According to LDA, a thin (010)-oriented layer of WRe (about 9 Å thick ({110} on the underlying cubic axes), with Ru for the outermost Re) has a work function φ of 5.17 eV.
At the r²SCAN level, FeCoB₂(100) (I4̄m2) (4.4 Å film) (remark: doubtful) shows a work function φ of 4.81 eV.
According to PBE+D3(BJ), a two-dimensional structure of HfS₂ (hafnium disulfide) (P6₃/mmc) (1 layer) has an electron affinity of 5.81 eV.
According to GGA-PBEsol, the (010) surface of TaNbAsP (Imm2) (6.8 Å film) has a surface formation energy of 2.70 J m⁻².
As measured, the (110) surface of InP (F-43m) has an electron affinity of 4.4 eV ((110) face, derived from the photoelectric threshold). According to LDA, the (110) surface plane of InP (indium phosphide) (8.3 Å film) has an electron affinity of 4.08 eV.
At the PBE+D3(BJ) level, a sheet of ZrSSe (P3m1) (3 layers) (remark: doubtful) shows an ionization potential (IP) of 5.77 eV.
At the r2SCAN+D3(BJ) level, Mo₄Se₅S₃ (Cm) shows an average spacing between neighboring layers of 6.407 Å.
At the r²SCAN level, a sheet of HfZrSeSTe2 shows a work function φ of 5.03 eV.
At the LDA level, a sheet of PtTe (R-3m) (3 layers) shows a work function φ of 4.78 eV.
In the lab, bulk Ca2SnO4 (Pbam) shows a band gap of 5.05 eV. At the GGA-PBE level, the (010) surface plane of Ca₂SnO₄ (calcium orthostannate) (Pbam) (14.5 Å film) shows a theoretical lowest direct band-gap energy E_dir of 2.805 eV.
At the PBE+D3 level, the neutral Baᵢ defect in BaHg₂Si₂Se₇ (Pc) (24-atom cell, from the pure elements) (remark: doubtful: it includes the strain energy of another functional's geometry) shows a formation energy of -2.81 eV.
Measurements on bulk CuTaO3 (R-3c) find a band gap of 2.23 eV (powder, diffuse reflectance). According to GGA-PBEsol, CuTaO₃(112̄0) (R3̄c) (5.2 Å film) has a theoretical band gap of 2.00 eV.
At the rVV10 level, B₂NP(112̄0) (R3m) (7.2 Å film) shows an ionization potential (IP) of 5.15 eV.
According to GGA-PBE, the Sn_Bi defect in LuBiAl₂O₆ (R3) (1 in 4) has a substitutional energy of 0.44 eV.
According to GGA-PBE, the Sb_Ge defect in GeSi₃O₈ (Immm) (1 in 4) (remark: doubtful) has a substitutional energy of 4.21 eV.
According to GGA-PBEsol, ZnCd₃O₄ (Pm3̄m) has an atomic volume of 12.2 Å3/atom.
According to SevenNet-0 (machine-learned potential), the neutral Va_Bi defect in Sc₂BiAlO₆ (R3) (40-atom cell, from the pure elements) has a formation energy of 3.24 eV.
At the PBE+D3(BJ) level, a two-dimensional structure of Janus SnSSe (1 layer) shows an energy of cleavage of 0.35 J m⁻².
According to PBE+D3(BJ), a neutral Al-on-As antisite (site 6 of 8) in Ga3AlAs4 (Pm) (32-atom cell, from the pure elements) (remark: doubtful: it includes the strain energy of another functional's geometry) has a formation energy of 2.75 eV.
At the HSE06@PBE level, the (100) surface plane of HfZrO₄ (HZO) (Pmmn) (5.3 Å film) shows an ionization potential (IP) of 5.68 eV.
According to GGA-PBEsol, KRb₃Na₄Te₄ (P4̄3m) has a me* of 0.25 m_0.
At the HSE level, Bi₈Te₃Se₃ (C2/m) shows a theoretical band gap of 0.00 eV.
In the lab, Fe0.3333Co0.3333Ni0.3333 (alloy, Fm-3m) shows a saturation moment per atom of 1.7 μB (5 K, SQUID magnetometry). At the LDA level, FeCoNi (Imm2) (remark: doubtful) shows a magnetization M of 1.52 Bohr magnetons per atom.
At the GGA-PBE level, the (100) surface plane of LaLuO₃ (lanthanum lutetium oxide) (Pnma) (6.0 Å film) shows a surface formation energy of 1.00 J m⁻².